{"compound": "Y2CuGe3", "space_group": "Fmmm", "method": "r²SCAN+rVV10", "formation energy per atom [eV/atom]": -0.76}
{"compound": "Nd3Cu3Sb4", "space_group": "I-43d", "system": "gap: HSE06, wavelength: 589, thickness: 500", "method": "r²SCAN with independent particles and HSE06's gap, where absorption reaches 1 per μm", "remark": "by direct transitions alone, 0.27 eV above the indirect gap", "threshold energy hν for an absorption coefficient of 1 per micron [eV]": 0.71}
{"compound": "MoIn4", "space_group": "Im-3m", "system": "start: PBEsol", "method": "G0W0@PBEsol", "inelastic lifetime τ of 2 eV electrons from PBEsol-based G0W0 [fs]": 14.4, "electron inelastic mean free path at 2 eV (G0W0 on top of PBEsol) [nm]": 6.4, "hole lifetime at 2 eV (G0W0 on PBEsol) [fs]": 4.4, "hole IMFP at 2 eV from PBEsol-based G0W0 [nm]": 3.0, "electron inelastic mean free path at 5 eV (G0W0 on top of PBEsol) [nm]": 2.0}
{"compound": "Y3SiS2", "space_group": "Immm", "method": "DFT (r2SCAN)", "total magnetic moment per atom [μB per atom]": 0.00}
{"compound": "Sr4PdCu3", "space_group": "P-6m2", "method": "phonons alone in r²SCAN, at 300 K", "r2SCAN electron mean free path at room temperature [nm]": 16.4}
{"compound": "Ca3(BO3)P", "space_group": "P63/mmc", "method": "hybrid DFT (HSE06)", "computed E_gap [eV]": 3.35}
{"compound": "SrZnPF", "space_group": "P4/nmm", "method": "HSE06 with spin-orbit coupling where it matters, over all directions", "electron effective mass [m_e]": 0.27}
{"compound": "Li2PbGeS4", "space_group": "I-42m", "method": "r²SCAN+rVV10", "formation energy per atom [eV/atom]": -0.96}
{"compound": "IrSbTe", "space_group": "P213", "method": "r²SCAN's bands fitted to HSE06's (with spin-orbit coupling)", "band gap used in the calculation (HSE06 with spin-orbit coupling) [eV]": 1.22}
{"compound": "SrSbO2Cl", "space_group": "Cmcm", "system": "(010) surface plane", "method": "r²SCAN+rVV10", "surface energy γ [J m-2]": 0.56}
{"compound": "Sc2Ti2O7", "space_group": "C2/m", "system": "gap: HSE06, wavelength: 589, thickness: 500", "method": "an independent-particle absorption spectrum (r²SCAN, shifted to HSE06's gap)", "computed absorption onset offset E_onset − E_g [eV]": 0.16, "refractive index at 589 nm": 2.03, "birefringence (λ = 589 nm)": 0.073}
{"compound": "Zr3BeN", "space_group": "Cmcm", "method": "phonons alone in r²SCAN, at 300 K", "conduction-electron mean free path at room temperature calculated with r2SCAN plus any correction for spin-orbit interaction [nm]": 2.8, "phonon-limited electrical resistivity at room temperature (r2SCAN, including any spin-orbit correction) [micro-ohm cm]": 65.76}
{"compound": "stoiberite (Cu5V2O10)", "method": "r²SCANh", "computed minimum direct band gap [eV]": 2.43, "volumetric mass density [g cm⁻³]": 4.87, "signed distance to the hull of all other phases (positive above) [meV atom⁻¹]": 5, "expt.": "density = 5 g/cm³ (stoiberite)"}
{"compound": "Hf6RuBi2", "space_group": "P-62m", "method": "DFT (r2SCAN)", "formation energy per atom [eV/atom]": -0.32}
{"compound": "defect chalcopyrite CdGa2Te4", "method": "r²SCAN+rVV10", "atomic volume [Å^3/atom]": 32.0, "expt.": "volume = 31.32 Å³/atom (diffraction)"}
{"compound": "cyclododecasulfur (S)", "method": "HSE06+D3", "computed minimum direct band gap [eV]": 3.30, "volumetric mass density [g cm⁻³]": 2.13, "signed distance to the hull of all other phases (positive above) [meV atom⁻¹]": 12, "expt.": "density = 2.02 g/cm³ (cyclododecasulfur (S12), orthorhombic, single crystal, X-ray)"}
{"compound": "Rh6Zn5Ga", "space_group": "C2/m", "system": "spin-orbit: if heavy", "method": "phonons alone in r²SCAN, at 300 K", "phonon-limited electrical resistivity at room temperature (r2SCAN, including any spin-orbit correction) [micro-ohm cm]": 4.51, "conduction-electron mean free path at room temperature calculated with r2SCAN plus any correction for spin-orbit interaction [nm]": 20.9}
{"compound": "La2B4O9", "space_group": "P-1", "method": "DFT (r2SCAN)", "electronic dielectric permittivity ε_el (r2SCAN meta-GGA)": 3.49}
{"compound": "Li3H2", "space_group": "R-3m", "method": "r²SCAN+rVV10", "total magnetic moment per atom [μB per atom]": 0.00}
{"compound": "CsYZnTe3", "space_group": "Cmcm", "method": "G0W0@r²SCAN (with r²SCAN's spin-orbit coupling added)", "computed offset of the smallest direct gap above the band gap in G0W0 with SOC [eV]": 0.01}
{"compound": "Li2TeO4", "space_group": "P4122", "method": "DFT (r2SCAN)", "shear modulus of elasticity [GPa]": 46, "modulus of elasticity [GPa]": 115}
{"compound": "KV3O7", "space_group": "C2/m", "system": "(001) surface plane", "method": "DFT (r2SCAN)", "surface energy γ [J m-2]": 0.41}
{"compound": "CoSnF6", "space_group": "R-3", "method": "DFT (r2SCAN)", "atomic volume [Å^3/atom]": 13.3, "expt.": "volume = 13.65 Å³/atom (diffraction)"}
{"compound": "LaZnSn", "space_group": "P63/mmc", "method": "DFT (r2SCAN)", "volumetric mass density [g cm⁻³]": 6.81, "signed distance to the hull of all other phases (positive above) [meV atom⁻¹]": -90, "E_coh per atom [eV/atom]": 3.64, "total DOS at the Fermi energy [per eV per atom]": 0.14}